tetragonal ScAg₂ [I4/mmm, No. 139] by HSE06 -> lattice constant a 3.561 Å, cell length c 8.929 Å; vs expt.: a = 3.519, c = 8.992 Å (MoSi2 type)
Ce6Si4S17 [P-1] by LDA -> formation energy from the elements -1.4 eV per atom
magnesite (magnesium carbonate) by r2SCANh -> atomic volume 9 Å3/atom; vs expt.: volume = 9.32 Å³/atom (diffraction)
gillespite (BaFeSi₄O₁₀) by LAK -> single-crystal elastic constant C33 93.4 GPa, single-crystal elastic constant C44 20.1 GPa, single-crystal elastic constant C66 46.9 GPa
orthorhombic Dy₄GaSbS₉ [Aea2, No. 41], r2SCAN-optimized structure by G0W0@HSE06 (remark: 4f levels left out) -> theoretical band gap 3.7 eV; vs expt.: band gap = 2.58 eV (orthorhombic)
orthorhombic barium sulfate (BaSO₄) [Pnma, No. 62] by r2SCAN0 (remark: of the electrons alone, at long wavelengths) -> index of refraction 1.61, birefringence magnitude 0.0126; vs expt.: refractive index = 1.64 (rhombic, anisotropic), size of the birefringence = 0.012 (barytes, at 589 nm, gamma minus alpha)
rutile tin dioxide by MS2 -> isotropic modulus of rigidity 90.5 GPa, E_iso 234 GPa, Poisson's ratio (polycrystalline average) 0.291, single-crystal elastic constant C11 230 GPa, single-crystal elastic constant C12 154 GPa, single-crystal elastic constant C13 136 GPa; vs expt.: shear modulus = 101.7 GPa, Young's modulus = 230 GPa (typical, dense ceramic), Poisson's ratio = 0.294 (rutile, 298 K, Hill average from single-crystal constants, ultrasonic pulse), C11 = 261.7 GPa (single crystal), C12 = 177.2 GPa (single crystal), C13 = 155.5 GPa (cassiterite (rutile structure), 298 K)
epsilon-Cu₃Sn [Cmcm, No. 63] by PET-OMATPES (a learned potential that was trained on r2SCAN), at its own relaxed structure and not DFT's -> formation energy from the elements 0.0 eV per atom; vs expt.: Cu3Sn (ε): formation enthalpy = -33 kJ/mol (298 K)